Computed values

1. Y2ZrP3 (space group I4/mmm, tetragonal), +0.5% (001) biaxial strain: DFT (PBEsol) volume 20.6 Å³ per atom
2. SrZn2Cl6 (space group C2/m, monoclinic): r2SCAN meta-GGA density 2.798 g/cm³, mean distance to the nearest neighbour 2.326 Å, lattice constant a 13.47 Å, lattice constant b 5.290 Å, lattice constant c 9.403 Å, β of the conventional cell 130.2 °
3. Ga2Te2S3 (space group C2/m, monoclinic): r²SCAN+rVV10 energy of formation -0.42 eV per atom
4. Zr6AlGa2N3 (space group C2/m): DFT-LDA density of states within about 0.4 eV of the Fermi level 0.372 states/eV per atom
5. ScCu2Zn (space group Fm-3m, cubic), using the ScAu2Zn cell parameters: r2SCAN meta-GGA density of states within about 0.2 eV of the Fermi level 0.649 states/eV per atom, mean Fermi velocity 5.091 10⁵ m/s, Drude plasma energy (mean over directions) 5.427 eV, resistivity times mean free path, ρλ (mean over directions) 9.766 10⁻¹⁶ Ω m²
6. YZn3Cu2 (space group Cmmm): DFT (PBEsol) (remark: without LO-TO splitting) top optical phonon 257 cm⁻¹
7. Cd5ZnS5Te (space group Cm, monoclinic): PET-OMat-S (machine-learned potential) (remark: without LO-TO splitting) top optical phonon 308 cm⁻¹
8. Ag2CdTiSe2Te2 (space group Fmm2, orthorhombic): PET-OMAD-S (machine-learned potential) shear modulus (Hill average) 8.49 GPa, Young's modulus (Hill average) 24.08 GPa, Poisson's ratio (Hill average) 0.418, longitudinal speed of sound in a polycrystal 3.227 km/s, transverse speed of sound in a polycrystal 1.213 km/s, elastic Debye temperature 134.3 K
9. TiFe4Pd (space group F-43m, cubic), using the ZrFe4Pd cell parameters: r²SCAN+SOC (remark: doubtful) net moment 1.57 μB per atom
10. NiCu (space group Pm-3m): HSE06 hybrid DFT theoretical band gap 0.00 eV
11. ZnIn2SnN4 (space group I-42m, tetragonal): MACE-MPA-0+D3(BJ) (machine-learned potential) lowest optical phonon at the zone centre (negative if imaginary) 121.4 cm⁻¹
12. ordered Mg0.25Zn0.75S0.5Se0.5 (space group C2, monoclinic): r2SCAN meta-GGA theoretical band gap 2.53 eV
13. YGa3 (space group Pm-3m, cubic): DFT (PBEsol) elastic constant C44 44.80 GPa, Poisson's ratio (Hill average) 0.259, longitudinal speed of sound in a polycrystal 4.499 km/s, transverse speed of sound in a polycrystal 2.566 km/s, elastic Debye temperature 320.5 K
14. BaSiN2 (space group I-42d, tetragonal): GW (G₀W₀@r²SCAN) theoretical smallest direct gap 3.718 eV [experiment: BaSiN2 (Cmce): optical gap 4.1 eV (roughly, at an unstated temperature)]
15. Co3GeAl2 (space group P4/mmm, tetragonal): DFT (PBEsol) (remark: without LO-TO splitting) top optical phonon 373 cm⁻¹
16. ordered SiS0.5Se1.5 (space group C2, monoclinic): r2SCAN meta-GGA mean distance from the Si site to its 4 nearest neighbours 2.252 Å